Computed values

Within r2SCAN, a thin (110)-oriented layer of Ta3Nb4Rh (~9 Å thick, outermost Nb replaced by Zr) is found to have an average DOS within approximately ±0.2 eV of the Fermi level of 1.174 states/eV per atom.
Within PBEsol, Cu substituting for Ni (site 2 of 4) in Pt3PdNi4 [P4mm] (12.5% Cu) is found to have a cell length a of 2.688 Å, a lattice parameter c of 14.20 Å, an average of the 12 shortest interatomic distances from the doping site of 2.645 Å and a relative change in volume per atom of 0.388 %.
Within LDA, rhombohedral SrTiO3 [R3m] is found to have a calculated energy gap of 1.8 eV. When SrTiO3 (Pm-3m) is measured, the band gap is 3.22 eV (ellipsometry).
Within BEEF-vdW, the (001) surface plane of monoclinic RhTaO4 [P2/c] (7.7 Å thick layer) (remark: doubtful: it includes the strain energy of another functional's geometry) is found to have a surface energy per unit area of 1.6 J/m².
Within r2SCAN, orthorhombic Ba2Cu2CoO2SeS [Cmmm] (remark: doubtful: the cell isn't fully relaxed) is found to have a total magnetic moment per atom of 0.3 μB per atom.
The (110) surface plane of tetragonal Pt4PdZn5 [P4/mmm] (6.0 Å thick layer) was studied in r2SCAN, where its calculated energy gap equals 0.0 eV.
Within PET-MAD-S 1.6 (machine-learned potential), cubic Ti6PdSb [Pm-3] is found to have a ΔEf of -0.4 eV atom⁻¹.
Within OFR2, tetragonal PuTe2 [P4/nmm] is found to have a total magnetic moment per atom of 1.7 μB per atom.
A neutral Si vacancy (V_{Si}) in trigonal Zr3FeAl3Si2 [P31m] (27 atoms/cell) was studied in PBEsol, where its average DOS within approximately ±0.4 eV of the Fermi level equals 0.613 states/eV per atom.
Sb substituting for Ti (Sb_{Ti}) (site 2 of 2) in orthorhombic BaTiO3 [C2221] (sublattice concentration 1/6) was studied in HSE06, where its calculated largest energy gap near the Fermi level equals 3.494 eV and its calculated E_gap (HOMO-LUMO) equals 0.000 eV. As measured, undoped BaTiO3 (tetragonal, P4mm) has a band gap of 3.3 eV.
Within HSE12, the (110) surface plane of tetragonal HfAu5Zn4 [P4/mmm] (8.8 Å thick layer) is found to have an average DOS within approximately ±0.2 eV of the Fermi level of 0.301 states/eV per atom.
Within PBEsol, the (11-20) surface plane of trigonal Zr2S [P-3m1] (3.5 Å thick layer) is found to have a WF of 3.7 eV.
Within PBEsol, the (110) surface plane of tetragonal HfTiAg2 [P4mm] (4.7 Å thick layer) is found to have an average DOS within approximately ±0.2 eV of the Fermi level of 1.293 states/eV per atom.
Within r2SCAN, SrMgAgAuZn [C2] is found to have an average DOS within approximately ±0.4 eV of the Fermi level of 0.443 states/eV per atom.
Within HSEsol, the (100) surface plane of tetragonal ScCo4Sb2 [P42/mnm] (3.6 Å thick layer) (remark: doubtful: it includes the strain energy of another functional's geometry) is found to have a surface energy per unit area of 1.2 J/m².
In substituting for Zn (In_{Zn}) in rhombohedral ZnCdTe2 [R3m] (sublattice concentration 1/7) was studied in PBEsol (remark: doubtful), where its substitutional energy equals 0.7 eV.
Within optB86b-vdW, trigonal Mo2SnS6 [P3m1] is found to have a calculated E_gap (HOMO-LUMO) of 0.036 eV.
Within PBEsol, tetragonal Ce4Cu4O4Te3S [I4mm] is found to have a D_calc of 7.496 g cm⁻³, an average nearest-neighbor distance ⟨dNN⟩ of 2.397 Å, a cell length a of 5.673 Å, a lattice parameter c of 17.81 Å, a Te–neighbour distance averaged over the 4 closest atoms of 2.629 Å and a S–neighbour distance averaged over the 4 closest atoms of 2.360 Å.
The (110) surface plane of cubic Cs2InCrI6 [Fm-3m] (12.5 Å thick layer) was studied in HISS (remark: not the ground state), where its largest on-site spin moment equals 3.475 μ_B.
The (001) surface plane of monoclinic In2Al [C2/c] (8.9 Å thick layer) was studied in HSE06 (remark: doubtful: it includes the strain energy of another functional's geometry), where its surface energy per unit area equals 0.5 J/m².
Within HSE12s, the (010) surface plane of monoclinic CdZn3S3Te [Cm] (4.0 Å thick layer) is found to have a calculated energy gap of 3.8 eV.
A thin (100)-oriented layer of SrMgPd (~8 Å thick, outermost Pd replaced by Si) was studied in HISS, where its calculated energy gap equals 0.0 eV.
monoclinic Sr2ZnNAs [P21/m] was studied in PBEsol, where its bulk modulus B equals 56 GPa.
Within r2SCAN, O substituting for N (O_{N}) (site 2 of 4) in triclinic Hf3Zr5N8 [P-1] (sublattice concentration 1/16) is found to have an average DOS within approximately ±0.4 eV of the Fermi level of 0.302 states/eV per atom.